{"compound": "TiFe5", "space_group": "F-43m", "method": "vdW-DF-cx", "remark": "doubtful: it includes the strain energy of another functional's geometry", "energy of formation [eV per atom]": -0.11}
{"compound": "FeSbTe", "space_group": "#14", "method": "AM05", "remark": "doubtful: it includes the strain energy of another functional's geometry", "energy of formation [eV per atom]": -0.22}
{"compound": "BaPbHf2O6", "space_group": "Fm-3m", "method": "SevenNet-l3i5 (machine-learned potential)", "energy of formation [eV per atom]": -2.96}
{"compound": "Pd12CoSn3", "space_group": "#123", "method": "r2SCAN meta-GGA", "remark": "doubtful: it includes the strain energy of another functional's geometry", "energy of formation [eV per atom]": -0.36}
{"compound": "Nb4HgAlC2", "space_group": "P-6m2", "method": "optB88-vdW", "remark": "doubtful: it includes the strain energy of another functional's geometry", "energy of formation [eV per atom]": -0.58}
{"compound": "YZnAl", "space_group": "#44", "method": "r2SCAN meta-GGA", "energy of formation [eV per atom]": -0.53}
{"compound": "Zr4Ga3Al", "space_group": "#25", "method": "r2SCAN meta-GGA", "energy of formation [eV per atom]": -0.67}
{"compound": "YInF6", "space_group": "#148", "method": "PET-MAD-S 1.6 (machine-learned potential)", "energy of formation [eV per atom]": -3.61}
{"compound": "HfPdNiAl", "space_group": "#186", "method": "r2SCAN meta-GGA", "energy of formation [eV per atom]": -0.74}
{"compound": "Ge2Bi2Te5", "space_group": "#8", "method": "r2SCAN meta-GGA", "energy of formation [eV per atom]": -0.10, "measured": "Ge2Bi2Te5 (P-3m1): formation enthalpy = -210 kJ/mol (powder, 298 K, EMF of concentration cells)"}
{"compound": "NbWB2", "space_group": "#38", "method": "DFT (PBEsol)", "energy of formation [eV per atom]": -0.66}
{"compound": "MnCu2Ga", "space_group": "Fm-3m", "system": "started as Fm-3m", "method": "DFT (PBEsol)", "energy of formation [eV per atom]": -0.03}
{"compound": "TiFeAl", "space_group": "#107", "method": "DFT (PBEsol)", "energy of formation [eV per atom]": -0.39}
{"compound": "BaCaPb", "space_group": "#129", "method": "N12", "energy of formation [eV per atom]": -0.42}
{"compound": "Sn2Ge3Se2Te3", "space_group": "Imm2", "method": "DFT (PBEsol)", "energy of formation [eV per atom]": -0.20}
{"compound": "KTaI6", "space_group": "C2/m", "method": "r²SCAN+rVV10", "remark": "doubtful: it includes the strain energy of another functional's geometry", "energy of formation [eV per atom]": -1.06}
{"compound": "Ba5Pt2Sn", "space_group": "#140", "method": "WC", "remark": "doubtful: it includes the strain energy of another functional's geometry", "energy of formation [eV per atom]": -0.73}
{"compound": "RbNaBi2Ti4O12", "space_group": "#38", "method": "LAK", "remark": "doubtful: it includes the strain energy of another functional's geometry", "energy of formation [eV per atom]": -2.70}
{"compound": "MnGe3S4", "space_group": "Pmmm", "method": "DFT (PBEsol)", "remark": "not the ground state", "energy of formation [eV per atom]": -0.30}
{"compound": "TaCo2Al5", "space_group": "I4/mmm", "method": "r2SCAN meta-GGA", "energy of formation [eV per atom]": -0.45}
{"compound": "VNb2Cr2N5", "space_group": "#44", "method": "MACE-MPA-0 (machine-learned potential)", "energy of formation [eV per atom]": -0.72}
{"compound": "MgY2Ni4Si3", "space_group": "#115", "method": "PET-OMat-S (machine-learned potential)", "energy of formation [eV per atom]": -0.70}
{"compound": "RhIn2", "space_group": "Pnma", "method": "r2SCAN meta-GGA", "energy of formation [eV per atom]": -0.40}
{"compound": "BaY2Se3", "space_group": "#164", "system": "P3m1 order with 17% unlike pairs", "method": "DFT (PBEsol)", "energy of formation [eV per atom]": -1.90}
{"compound": "V3SSe5", "space_group": "Cm", "method": "r²SCAN+D3(BJ)", "energy of formation [eV per atom]": -0.88}
{"compound": "Ir3CuAl4", "space_group": "#139", "system": "I4/mmm order with 42% unlike pairs", "method": "r2SCAN meta-GGA", "energy of formation [eV per atom]": -0.86}
{"compound": "Ba4Zn6TlSiSn8", "space_group": "#121", "method": "r2SCAN meta-GGA", "energy of formation [eV per atom]": -0.40}
{"compound": "BaSrCa4P2Sb2", "space_group": "I4mm", "method": "DFT (PBEsol)", "energy of formation [eV per atom]": -1.01}
{"compound": "La3Au2", "space_group": "#139", "method": "DFT-LDA", "remark": "doubtful: it includes the strain energy of another functional's geometry", "energy of formation [eV per atom]": -0.59}
{"compound": "EuCuSBr", "space_group": "#129", "method": "DFT (PBEsol)", "energy of formation [eV per atom]": -1.22}
{"compound": "ZrCoNiZn", "space_group": "#22", "method": "r2SCAN meta-GGA", "energy of formation [eV per atom]": -0.28}
{"compound": "CdZn3S2Se2", "space_group": "#25", "method": "DFT-LDA", "energy of formation [eV per atom]": -0.72}